We ran DFT-PBEsol on SrRu$_{2}$O$_{6}$ in P$\bar{3}$1m ((10$\bar{1}$0) in-plane biaxial strain of +0.8%) (remark: without LO-TO splitting) and found that its highest optical phonon frequency at Γ is 648 cm-1. When unstrained SrRu2O6 (layered hexagonal, Ru honeycomb, P-31m) is measured, the highest zone-centre phonon is 632.5 cm⁻¹ (powder, 300 K, polarized Raman).
When ZrAgAu in I4mm (lattice parameters set to TiAgAu values) is calculated with DFT-PBEsol (remark: without LO-TO splitting), the highest optical phonon frequency at Γ is 242 cm-1.
When orthorhombic gadolinium scandate (-3% [001] uniaxial strain, lateral dimensions fixed) is calculated with DFT (r2SCAN) (remark: without LO-TO splitting), the highest optical phonon frequency at Γ is 690 cm-1. Measurements on unstrained GdScO3 (Pnma) find a highest zone-centre phonon of 669 cm⁻¹ (single crystal, polarized Raman scattering at room temperature).
When YScO4 in Cm (at 9 GPa) is calculated with DFT-PBEsol (remark: without LO-TO splitting), the highest optical phonon frequency at Γ is 936 cm-1.
When calcite-type gallium borate (uniaxial [0001] strain of -0.8%) is calculated with DFT-PBEsol (remark: without LO-TO splitting), the highest optical phonon frequency at Γ is 1232 cm-1.
When Nb$_{4}$VMo in P$\bar{3}$m1 is calculated with DFT-PBEsol (remark: without LO-TO splitting), the highest optical phonon frequency at Γ is 246 cm-1.
When double perovskite Ba$_{2}$ScNbO$_{6}$ is calculated with DFT (r2SCAN) (remark: without LO-TO splitting), the highest optical phonon frequency at Γ is 795 cm-1.
When ZrAuZn$_{4}$ in P6/mmm is calculated with DFT-PBEsol (remark: without LO-TO splitting), the highest optical phonon frequency at Γ is 228 cm-1.